Computed values

AsP<sub>4</sub>TaO<sub>10</sub> (Pc) | DFT-PBE | V/N: 15.1 A^3/atom
CdHgZn<sub>2</sub>S<sub>4</sub> (P3m1), under biaxial strain of +2% in the (10-10) plane | DFT (r2SCAN) | V/N: 22.9 A^3/atom
Sn<sub>3</sub>Se<sub>2</sub>Te (I4/mmm) | DFT (r2SCAN) (remark: doubtful: it includes the strain energy of another functional's geometry) | formation energy: -0.33 eV per atom
HfTiB2 (Pmc21), +1% uniaxial strain along [100] | DFT-PBEsol | V/N: 11.7 A^3/atom
Sc<sub>2</sub>InGaN<sub>4</sub> (I4/mmm), under biaxial strain of +1.5% in the (001) plane | DFT-PBE | strain energy per atom: 4.624 meV/atom | direction-averaged in-plane stress σ<sub>ip</sub> (positive for tension): 4.354 GPa
Ga2Al2AsSb3 (R3m) | B3LYP | calculated lowest direct bandgap: 1.309 eV
Fe<sub>4</sub>Co<sub>5</sub>Pt (Cmmm) | DFT-PBEsol | distance from Fe to its farthest first-shell neighbor: 2.837 angstrom
BaNiF<sub>4</sub> (Cmc2<sub>1</sub>), uniaxial strain ∥ [100]: -0.75% | DFT-PBEsol | net magnetization: 0.33 μB/atom
Ti<sub>2</sub>SiGe (Pmmm) | DFT-PBE | lattice parameter a: 3.662 angstrom | unit cell dimension b: 3.783 angstrom | lattice parameter c: 4.464 angstrom | ρ<sub>calc</sub>: 5.275 g/cc | average nearest-neighbor distance: 2.633 angstrom | shortest Ge nearest-neighbour distance: 2.633 angstrom
rock-salt AgBr (Fm-3m) | hybrid DFT (HSE06) | calculated band-gap energy: 2.02 eV; vs measured: band gap = 2.5 eV (powder, UV-vis diffuse reflectance)
Li<sub>4</sub>ZrTiSi<sub>2</sub>O<sub>10</sub> (P4mm), under biaxial strain of +1.2% in the (001) plane | PW91+U | average electron effective mass: 2.01 m₀
HfTaO<sub>4</sub> (Cmmm) | revPBE (remark: doubtful: it includes the strain energy of another functional's geometry) | energy per atom referenced to the R-3m structure: -151.0 meV/atom